{"formula": "C30H32N2O2", "sg": "P-1, triclinic", "case": "at 4 GPa", "xc": "r²SCAN+D3(BJ)", "remark": "doubtful: two programs disagree under rVV10", "lattice constant b [Å]": 7.843, "lattice constant c [Å]": 9.379}
{"formula": "C8H5ClN4", "sg": "P-1, triclinic", "xc": "r²SCAN+D3(BJ)", "lattice constant b [Å]": 9.876, "lattice constant c [Å]": 11.27, "density [g/cm³]": 1.615, "mean distance to the nearest neighbour [Å]": 1.218, "shortest distance from N to its first shell of neighbours [Å]": 1.323, "longest distance from N to its first shell of neighbours [Å]": 1.339, "experimental value": "a = 3.755, b = 10.098, c = 11.314 Å (187 K, X-ray diffraction, on the paper's own axes)"}